Computed values

Crystal  Space group  Method  Remark  Energy of formation [eV/atom]  experiment
Nb2Pt  I4/mcm  SevenNet-l3i5 (machine-learned potential)  -  -0.37  -
Ti2PdAuGa4  Amm2, no. 38  MACE-MPA-0 (machine-learned potential)  doubtful: it relaxed to a cell whose proportions differ from the given one's by over 8%  -0.41  -
GaAl7N2As6  Pm, no. 6  PET-OMAD-S (machine-learned potential)  -  -0.41  -
Zr7W6O30  P3, no. 143  r2SCAN+rVV10  -  -2.89  -
TaCoNiAl  F-43m  hybrid DFT (HSE06)  doubtful: a missing or small moment may come from starting with too little spin, or none  -0.28  -
TiCrNb16  C2/m  MACE-MPA-0 (machine-learned potential)  -  0.02  -
L12 TiPd3  -  r2SCAN+rVV10  -  -0.66  TiPd3 (P63/mmc): formation enthalpy = -260 kJ/mol
Mg2Cd3S3Se2  Imm2  vdW-DF2  doubtful: it includes the strain energy of another functional's geometry  -1.16  -
HfAu4Cd  C2/m, no. 12  vdW-DF-cx  doubtful: it includes the strain energy of another functional's geometry  -0.40  -
Li3NbO4  P2/c, no. 13  DFT (r2SCAN)  -  -2.69  -
Pt7Ag  Fm-3m, no. 225  DFT-LDA  doubtful: it includes the strain energy of another functional's geometry  0.01  -
Na2LiWO3F3  R3, no. 146  revTPSS  doubtful: it includes the strain energy of another functional's geometry  -2.45  -
Ta4Hf5  P-3m1, no. 164  DFT (PBEsol)  -  0.15  -
InGeTe3  R-3, no. 148  rev-vdW-DF2  -  -0.16  -
Co3PdGe4  C2/m, no. 12  hybrid DFT (HSE06)  -  -0.03  -
Ca2Ir3Sn  R-3m, no. 166  WC  doubtful: it includes the strain energy of another functional's geometry  -0.45  -